{"compound": "cassiterite (stannic oxide)", "system": "(100) surface, thickness t = 11.9 Å", "method": "HSE06@PBE", "calculated band-gap energy [eV]": 2.93, "observed": "bulk SnO2 (P42/mnm): band gap = 3.3 eV (powder, diffuse-reflectance absorption edge)"}
{"compound": "CrBr3", "space_group": "R-3", "system": "sheet, 2 layers", "method": "LDA", "calculated band-gap energy [eV]": 1.23, "observed": "bulk CrBr3 (R-3): optical gap = 1.48 eV (1.6 K, photoluminescence)"}
{"compound": "In3AlO6", "space_group": "R3", "system": "neutral In vacancy (site 2 of 3), 40-atom cell", "method": "optB88-vdW", "calculated max. energy gap near E_F [eV]": 1.489, "calculated HOMO-LUMO energy gap ΔE_HL [eV]": 0.075}
{"compound": "Co₂Zr", "space_group": "#227", "system": "neutral vacancy on the cobalt sublattice (VCo), Zr-rich environment, 24 atoms per supercell", "method": "LDA", "remark": "doubtful: it includes the strain energy of another functional's geometry", "E_form [eV]": 2.10}
{"compound": "baddeleyite-type NNbO(001) surface", "system": "thickness t = 7.6 Å", "method": "PBE", "IP [eV]": 6.79}
{"compound": "Li₂MnO₈V₃", "space_group": "#146", "method": "PBE", "maximum local spin moment [μ_B]": 4.135}
{"compound": "ordered TiSi₀.₅Ge₀.₅", "space_group": "#31", "method": "MACE-MPA-0 (machine-learned potential)", "enthalpy of formation [eV/atom]": -0.66}
{"compound": "Hf2TiSe3Te3", "space_group": "Cm", "method": "PBE+D3(BJ)", "calculated band-gap energy [eV]": 0.00}
{"compound": "ordered Ga₀.₅Al₀.₅N", "space_group": "#31", "system": "silicon incorporated on the gallium sublattice (SiGa), site fraction 1/8", "method": "PBEsol", "a [Å]": 3.144, "b [Å]": 5.433, "lattice parameter c [Å]": 5.109, "average distance from the dopant site to its 4 nearest neighbors [Å]": 1.784, "relative change in volume per atom [%]": -0.009}
{"compound": "cadmium sulphide", "system": "slab cut parallel to the (11-20) plane, thickness ≈ 8 Å", "method": "PBE", "a [Å]": 6.840, "b [Å]": 7.281, "mean nearest-neighbour distance [Å]": 2.506, "z_max − z_min of the atomic positions [Å]": 6.609}
{"compound": "Ge₃N₈Si₂Sn", "space_group": "#6", "system": "neutral tin-on-germanium antisite defect (SnGe) (site 3 of 3), 28-atom supercell", "method": "PBEsol", "mean outward relaxation of the nearest neighbours around the defect [Å]": 0.146, "maximum host-atom displacement [Å]": 0.211}
{"compound": "ordered InAs₀.₅P₀.₅(11-20) surface", "space_group": "#156", "system": "thickness t = 8.4 Å", "method": "PBE0@PBE", "calculated band-gap energy [eV]": 2.47}
{"compound": "tin carbide", "space_group": "#186", "system": "nitrogen incorporated on the carbon sublattice (NC) (site 2 of 3), site fraction 1/18", "method": "HSE06", "calculated max. energy gap near E_F [eV]": 0.935, "calculated HOMO-LUMO energy gap ΔE_HL [eV]": 0.000}
{"compound": "vanadium dioxide(001) surface", "space_group": "#62", "system": "thickness t = 8.4 Å", "method": "PBEsol", "mean nearest-neighbour distance [Å]": 1.807, "distance between the top and bottom atomic planes of the slab [Å]": 6.968, "minimum interatomic distance [Å]": 1.755}
{"compound": "MnP₂Ru(010) surface", "space_group": "#26", "system": "thickness t = 6.1 Å", "method": "PBE", "work function φ [eV]": 4.24}
{"compound": "ordered Ga₀.₇₅Al₀.₂₅N(010) surface", "space_group": "#12", "system": "thickness t = 4.5 Å", "method": "r²SCAN+D4", "E_surf [J m⁻²]": 2.98}